Calculated properties

Within r2SCAN, Ag3SO4F (P-43m) (-2.4% biaxial strain in the (001) plane) is found to have a theoretical Eg of 1.08 eV. orthorhombic InAl3SbAs3 (Pmm2) was studied in B3PW91, where its theoretical Eg equals 1.91 eV. Within HSE06, ZrGe5P8 (I-4) is found to have a theoretical Eg of 0.00 eV. half-Heusler TiPtGe (F-43m) (+3.6% shear, axes [001] and [110]) was studied in DD-r²SCANH, where its theoretical Eg equals 1.27 eV. triclinic C10H10Cl2ZnN6O2 (P-1) was studied in HSE06+D3, where its theoretical Eg equals 3.69 eV. Within PBEsol, tetragonal Y3CoZn2 (P4/mmm) (P = 2 GPa) is found to have a theoretical Eg of 0.00 eV. Within HSE06, Hf4TiS4Se6 (P3m1) is found to have a theoretical Eg of 0.55 eV. Experiment gives unstrained Mo3Si (Pm-3n) a band gap of 0 eV (a metal, no gap). A15 Mo3Si (-3% [001] uniaxial strain) was studied in LDA, where its theoretical Eg equals 0.00 eV. Within HSE06, orthorhombic PbLaAgS2Se (Cmcm) is found to have a theoretical Eg of 2.27 eV. orthorhombic KTlCdHfS4 (I222) was studied in HSE06, where its theoretical Eg equals 3.67 eV. Measurements on SrTiO3 (perovskite, Pm-3m) find a band gap of 3.3 eV. SrTiO3 (I4/m) was studied in LAK, where its theoretical Eg equals 3.30 eV. LaNiAs2 (P4/nmm) (+1% biaxial strain in the (001) plane) was studied in optB88-vdW, where its theoretical Eg equals 0.00 eV.